DFT results

Calculations on yttrium oxytelluride (I4/mmm) with HSE yield a volume of 19.1 Å³ per atom.
With r2SCAN+rVV10, we obtain for SrCoOSe (P63mc) a volume of 19.7 Å³ per atom.
With r2SCAN+U+rVV10, we obtain for Ti2MnO4 (I41/a) a volume of 11.5 Å³ per atom.
Calculations on Hg3TeI4 (Cc) with r2SCAN+rVV10 yield a volume of 39.2 Å³ per atom.
With r²SCAN, we obtain for LiNiO2 (C2/m) a volume of 8.3 Å³ per atom.
With r2SCAN+U, we obtain for scheelite-type strontium chromate(VI) a volume of 13.8 Å³ per atom. Measurements on SrCrO4 (P21/c) find a volume of 14.26 Å³/atom (diffraction).
Calculations on Ga3K (I-4m2) with r2SCAN+rVV10 yield a volume of 23.4 Å³ per atom. As measured, it has a volume of 24.30 Å³/atom (diffraction).
Calculations on Bi6TiO8(PO4)2 (C2) with r2SCAN+rVV10 yield a volume of 13.5 Å³ per atom.
With r²SCAN, we obtain for AlCdCuTe3 (Cm) a volume of 29.8 Å³ per atom.
With r²SCAN, we obtain for Fe2Co3Al (P-3m1) a volume of 11.4 Å³ per atom.
Calculations on Zn5SeS4 (I-4) with r2SCAN+rVV10 yield a volume of 19.9 Å³ per atom.
With r²SCAN, we obtain for TaDyC2 (R-3m) a volume of 13.1 Å³ per atom.
With B3LYP, we obtain for W8MgBa7O32 (P1) a volume of 17.1 Å³ per atom.
Calculations on Sc5N4 (R-3m) with r²SCAN yield a volume of 12.9 Å³ per atom.
Calculations on Al2Ga2ZrC4 (P-3m1) (non-spin-polarized) with r²SCAN yield a volume of 12.2 Å³ per atom.
Calculations on Na2SnTeO6 (P21/c) with r²SCAN yield a volume of 11.4 Å³ per atom. In the lab, Na2SnTeO6 (P21/c) shows a volume of 11.35 Å³/atom (diffraction).